Q: What does r²SCAN give for CuNaO<sub>2</sub> [Pnma, no. 62]?
A: The magnetic moment is 0.00 μB per atom.

Task: estimate the r²SCAN result for PPtSc [Pnma, no. 62].
Answer: formation energy -1.35 eV per atom

Task: estimate the r²SCAN result for B<sub>3</sub>BeCsN<sub>4</sub> [P6<sub>3</sub>/mmc, no. 194].
Answer: calculated least direct gap 2.62 eV

Task: estimate the r²SCAN result for BC<sub>7</sub>Cs [P-6m2, no. 187].
Answer: volume 14.8 Å³ per atom

Q: What does r²SCAN give for LiN<sub>2</sub>Tc [P6<sub>3</sub>/mmc, no. 194] (temperature: 300)?
A: The share of the heat-carrying phonons' scattering that is by four-phonon collisions at 300 K by the Boltzmann equation in r2SCAN is 9 % and the free path beyond which half of the heat is carried at 300 K by the Boltzmann equation in r2SCAN is 50.5 nm.

Q: What does r²SCAN+rVV10 give for Ta2Fe4ZnGe [P4/mmm]?
A: The formation energy is -0.06 eV per atom.

Task: estimate the r²SCAN+rVV10 result for K2Ge3O7 [P-421m].
Answer: formation energy -1.95 eV per atom

Q: What does Boltzmann equation in PBEsol give for rocksalt PbTe (temperature: 300)?
A: The mean lattice thermal conductivity at 300 K by the Boltzmann equation in PBEsol is 2.43 W/(m K), the lattice thermal conductivity in its worst direction at 300 K by the Boltzmann equation in PBEsol is 2.43 W/(m K), the ratio of the best direction's lattice thermal conductivity to the worst's at 300 K by the Boltzmann equation in PBEsol is 1.00, the mean width of the phonons, as a share of their frequency, at 300 K by the Boltzmann equation in PBEsol is 3.8 % and the share of the lattice thermal conductivity that is tunnelling between modes at 300 K by the Boltzmann equation in PBEsol is 4 %.
Experimentally, it has a thermal conductivity of 2 W/(m K) (300 K).

Task: estimate the HSE06+D3 result for AlInS<sub>3</sub> [Cc, no. 9].
Answer: volume 22.9 Å³ per atom

Task: estimate the phonons alone in PBEsol, at 300 K result for L12 NbRh<sub>3</sub>.
Answer: mean free path of electrons at 300 K 13.3 nm

Q: What does r²SCAN+rVV10 give for O<sub>9</sub>Se<sub>4</sub>Zn<sub>2</sub> [P-1, no. 2]?
A: The density is 4.69 g/cm³ and the cohesive energy is 3.64 eV/atom.

Q: What does r²SCAN give for Ce<sub>4</sub>Ge<sub>6</sub>MgRh<sub>6</sub> [Im-3m, no. 229] (remark: the magnetic order is undecided)?
A: The magnetic moment is 0.19 μB per atom.

Q: What does r²SCAN give for GeNa<sub>2</sub>O<sub>6</sub>Te [R3, no. 146]?
A: The calculated least direct gap is 3.95 eV.

Task: estimate the a calculation of effective masses (r²SCAN on HSE06's structure, without spin-orbit coupling) result for LiGaSeS [Cc].
Answer: distance from the holes' edge to the other spin's 0.00 eV

Task: estimate the r²SCAN+rVV10 result for Ba2W3As3 [P-6m2].
Answer: formation energy -0.65 eV per atom

Q: What does HSE give for YHPo [P-6m2]?
A: The volume is 20.6 Å³ per atom.

Task: estimate the r²SCAN result for KPb<sub>4</sub>Pt<sub>3</sub> [R-3m, no. 166].
Answer: volume 30.4 Å³ per atom

Q: What does r²SCAN give for Al<sub>5</sub>Pt<sub>3</sub>Si [Imm2, no. 44]?
A: The magnetic moment is 0.00 μB per atom.

Q: What does r²SCAN+rVV10 with independent particles and HSE06's gap, where absorption reaches 1 per μm give for Br<sub>6</sub>Li<sub>2</sub>Ti [P-31m, no. 162] (gap: HSE06, wavelength: 589, thickness: 500)?
A: The photon energy at which absorption reaches 1 per μm is 2.62 eV.

Task: estimate the r²SCAN result for Pb3GeS4 [P-1].
Answer: electronic permittivity 10.48, lowest optical vibration at Γ 33 cm⁻¹ and highest vibration at Γ, with the longitudinal shift 289 cm⁻¹

Task: estimate the r²SCAN result for Li4PdHg2Cd [I4/mmm].
Answer: volume 16.3 Å³ per atom

Task: estimate the r²SCAN+D4 result for HfTe [P-6m2, no. 187] (wavelength: 633, thickness: 10).
Answer: share of sunlight that a flat surface absorbs 53 %, share of daylight that a film 10 nm thick passes 29 % and width of the hyperbolic range of photon energy 0.00 eV

Task: estimate the r²SCAN+D4 result for F<sub>7</sub>Hg<sub>2</sub>Sb [C2/m, no. 12].
Answer: volume 18.2 Å³ per atom

Task: estimate the r²SCAN+rVV10 result for FO<sub>2</sub>Ta [P4/mmm, no. 123].
Answer: density 6.41 g/cm³, energy above competing phases 146 meV/atom and cohesive energy 6.86 eV/atom

Task: estimate the GGA-PBEsol result for GeScZr<sub>2</sub> [Cmcm, no. 63].
Answer: density 6.02 g/cm³ and states at Fermi level 0.71 per eV per atom

Q: What does r²SCAN+rVV10 give for AgCd<sub>3</sub>LuSe<sub>5</sub> [P3m1, no. 156]?
A: The volume is 27.1 Å³ per atom.

Q: What does HSE give for AgTe<sub>2</sub>Y [P-3m1, no. 164]?
A: The calculated least direct gap is 1.83 eV.

Task: estimate the HSE result for B<sub>2</sub>BiS<sub>6</sub>Sc [R-3, no. 148].
Answer: calculated least direct gap 2.28 eV and calculated band gap with spin-orbit coupling 1.80 eV

Q: What does r²SCAN give for Bi<sub>3</sub>Hf<sub>2</sub>Ni<sub>3</sub> [Imm2, no. 44]?
A: The density is 11.16 g/cm³, the cohesive energy is 4.49 eV/atom and the states at Fermi level is 0.49 per eV per atom.

Q: What does Boltzmann equation in r²SCAN give for LiNdTi2O6 [Pmc21]?
A: The share of the lattice thermal conductivity that is tunnelling between modes at 300 K by the Boltzmann equation in r2SCAN is 15 %, the mean lattice thermal conductivity in r2SCAN at 300 K is 4.31 W/(m K), the ratio of the best direction's lattice thermal conductivity to the worst's at 300 K by the Boltzmann equation in r2SCAN is 1.04, the lattice thermal conductivity in its worst direction at 300 K by the Boltzmann equation in r2SCAN is 4.24 W/(m K) and the mean width of the phonons, as a share of their frequency, at 300 K by the Boltzmann equation in r2SCAN is 2.7 %.

Q: What does r²SCAN give for AuBaPb<sub>3</sub> [I4mm, no. 107]?
A: The volume is 31.8 Å³ per atom.

Q: What does r²SCAN give for NaNiSb<sub>2</sub> [P-3m1, no. 164]?
A: The volume is 23.6 Å³ per atom.